First-principles data

CsBe2I5 (P31m) by DD-RSH-CAM with spin-orbit coupling => calculated E_g 5.81 eV
Pb₃SbTe₂ (I4/mmm) by r²SCAN+rVV10 => calculated E_g 0.00 eV
LaSiN₂F (C222₁) by r²SCANh => calculated E_g 2.02 eV
Au₄InGa₃O₈ (P6₃/mmc) by HSE06 hybrid DFT => calculated E_g 0.90 eV
SrCaLuInTe₄ (P2/m) by HSE06 hybrid DFT => calculated E_g 1.32 eV
TiSn3O8 (Pc) by HSE06 hybrid DFT => calculated E_g 3.31 eV
K2TlY2ScS6 (C2/m) by B3LYP => calculated E_g 3.43 eV
KSc2GaO5 (P63/mmc) by HSE06 hybrid DFT => calculated E_g 5.10 eV
Ga₂MoS₂ (P6₃/mmc) by vdW-DF-cx => calculated E_g 0.00 eV
ZnGa₂SnN₄ (I4̄2m) by HSE06 hybrid DFT => calculated E_g 1.94 eV
AgAlP2S6 (P-31c) by HSE06+D3 => calculated E_g 2.93 eV
dry ice (CO₂) by HSE06+D3 => calculated E_g 8.63 eV
Al2SiO5 (Cmc21) by r2SCAN meta-GGA => calculated E_g 4.75 eV [lab value: Al2SiO5 (Pnma): band gap = 9.1 eV (single crystal, XPS valence edge plus core-level electron energy loss onset)]
SrGe₈ (P3̄m1) by HSE06 hybrid DFT => calculated E_g 0.00 eV
GaSiAsSe (C2/m) by vdW-DF3-opt2 => calculated E_g 1.06 eV
zinc-blende BeO by evGW0 => calculated E_g 10.49 eV [lab value: BeO (P63mc): band gap = 10.4 eV]
SrY₂O₄ (Pnma) by HSE06 hybrid DFT => calculated E_g 5.31 eV [lab value: band gap = 6.1 eV (vacuum-ultraviolet reflectance)]
Zr₃Nb₅Cu₄ (P4/mmm) by r2SCAN meta-GGA => calculated E_g 0.00 eV
CsCuO₂F₄ (C2/m) by HSE06 hybrid DFT => calculated E_g 2.83 eV
Ga₄Al₅BiSb₆As₂ (P1) by r²SCANh => calculated E_g 1.55 eV
Ca₃MgTa₂N₆ (C2/m) by HSE06 hybrid DFT => calculated E_g 1.79 eV
TlAl₂As₃ (Cc) by HSE06 hybrid DFT => calculated E_g 1.37 eV
stannite-type Cu₂ZnSiTe₄ by HSE06 hybrid DFT => calculated E_g 1.04 eV [lab value: band gap = 1.47 eV (stannite, 300 K, direct)]
CdAs (Pbca) by HSE06 hybrid DFT => calculated E_g 0.63 eV